Simulation summary

When Cs3Ag2Cl5 (space group P4/mmm) is calculated with PET-MAD-S 1.6 (machine-learned potential), the volume is 28.3 Å³/atom.

We ran PBEsol on Lu2Sc2Si3 (space group P-6m2) (at 2 GPa) and found that its change in volume is -2.729 %.

When HfTi2TaO8 (space group #6) is calculated with MACE-MPA-0 (machine-learned potential), the shear modulus (Hill average) is 79.05 GPa, the Young's modulus (Hill average) is 205.9 GPa, the Poisson's ratio (Hill average) is 0.302, the longitudinal speed of sound in a polycrystal is 6.343 km/s, the transverse speed of sound in a polycrystal is 3.379 km/s and the elastic Debye temperature is 495.7 K.

When GaBP2 (space group #115) is calculated with PBE (remark: without LO-TO splitting), the highest zone-center phonon frequency is 663 cm-1.

We ran PET-MAD-S 1.6 (machine-learned potential) on Ga2AlN3 (space group Cm) (+1.5% uniaxial strain along [100]) and found that its energy relative to the unstrained cell is 2.425 meV/atom and its uniaxial stress, positive in tension is 4.479 GPa.

Experimentally, unstrained CeO2 (Fm-3m) has a volume of 13.19 Å³/atom (295 K, diffraction). When ceria (CeO2) (space group #225) (+1.5% uniaxial strain along [111]) is calculated with r²SCAN, the volume is 13.4 Å³/atom.

When Tl4HfSnF12 (space group #164) is calculated with HSEsol, the calculated smallest direct gap is 5.349 eV.

We ran LDA on MoPb2 (space group #180) and found that its volume is 20.6 Å³/atom.

In experiments on CaF2 (Fm-3m) at ambient pressure, the band gap is 12.0 eV (298 K). When CaF2 (space group #136) (at 2.5 GPa) is calculated with PBEsol+D3(BJ), the calculated band gap is 6.95 eV.

When ordered Hf0.5Zr0.5GeO4 (space group #82) is calculated with PBEsol (remark: doubtful), the hole mass (harmonic mean over directions) is 1.412 m_e.

When ilmenite-type LiAsO3 is calculated with PBEsol (remark: doubtful), the hole mass (harmonic mean over directions) is 3.045 m_e.

We ran PET-MAD-S 1.6 (machine-learned potential) on CoPd3GeSi3 (space group #6) and found that its volume is 14.2 Å³/atom.

We ran PBEsol on wurtzite AlAs (space group P63mc) (-1.5% biaxial strain in the (0001) plane) and found that its strain normal to the (0001) plane is 0.765 %.

We ran LDA on ordered Ge0.125Si0.875 (space group #25) (+1.5% shear strain between [100] and [010]) and found that its lowest optical phonon at the zone centre (negative if imaginary) is 108.9 cm⁻¹.

When ScGe2BiO6 (space group Amm2) is calculated with SevenNet-0 (machine-learned potential), the volume is 15.3 Å³/atom.

We ran PBE on Li2TiWO6 (space group #146) and found that its density is 5.480 g/cm³, its mean distance to the nearest neighbour is 1.889 Å, its lattice constant a is 5.112 Å, its lattice constant c is 13.72 Å and its mean distance from the Ti site to its 6 nearest neighbours is 2.003 Å.

When Fe2PtCo (space group #65) is calculated with SevenNet-0 (machine-learned potential), the formation energy is -0.11 eV/atom.

We ran PBE on Mg2AuIn (space group Pmm2) and found that its density of states within about 0.2 eV of the Fermi level is 0.327 states/eV per atom and its mean Fermi velocity is 9.947 10⁵ m/s.

We ran PET-OMAD-S (machine-learned potential) on La2Pd2ZnSn (space group #7) (+2.4% biaxial strain in the (100) plane) (remark: doubtful: it relaxed to a cell whose proportions differ from the given one's by over 8%) and found that its energy relative to the unstrained cell is 5.951 meV/atom and its mean in-plane stress, positive in tension is 1.693 GPa.

We ran PET-OMAD-S (machine-learned potential) on PdAgCuBi (space group #156) and found that its formation energy is 0.21 eV/atom.

We ran SevenNet-0 (machine-learned potential) on IrIn6Sn2O8 (space group Fm-3m) and found that its bulk modulus is 96 GPa.

When PbSn4Se5 (space group #139) (+2.4% biaxial strain in the (001) plane) is calculated with PBE (remark: doubtful), the energy relative to the unstrained cell is 12.08 meV/atom.

When Fe3Si (Fm-3m) is measured, the volume is 11.24 Å³/atom (diffraction). When Fe3Si (space group #225) is calculated with PBE, the volume is 11.0 Å³/atom.

When Mg2Cd4ZnS7 (space group #166) (+1% biaxial strain in the (0001) plane) is calculated with RPBE, the calculated smallest direct gap is 0.809 eV.

When CaZn2P2 (space group P-3m1) (-1.5% biaxial strain in the (10-10) plane) is calculated with r2SCAN+rVV10, the calculated smallest direct gap is 1.381 eV.

When ZrSiC2 (space group #186) is calculated with WC, the calculated band gap is 0.64 eV.

When Sc5Y2N7 (space group #166) is calculated with PET-MAD-S 1.6 (machine-learned potential), the volume is 12.2 Å³/atom.

We ran LDA on GaAlNAs (space group Pmm2) (on the lattice of GaAlNP) and found that its density of states within about 0.2 eV of the Fermi level is 0.139 states/eV per atom.

We ran HSE06 on a sheet of ZrSe2 and found that its ionization energy is 6.00 eV.

We ran r²SCAN on LuB4 (space group #127) (on the lattice of YB4) and found that its density of states within about 0.4 eV of the Fermi level is 0.103 states/eV per atom.

When GeSi5C6 (space group #157) (+1% biaxial strain in the (10-10) plane, other dimensions held) is calculated with PBE, the mean distance to the nearest neighbour is 1.913 Å, the shortest distance from Si to its first shell of neighbours is 1.893 Å and the longest distance from Si to its first shell of neighbours is 1.934 Å.

We ran MACE-MPA-0 (machine-learned potential) on Ti4Al3C6 (space group P63/mmc) and found that its formation energy is -0.54 eV/atom.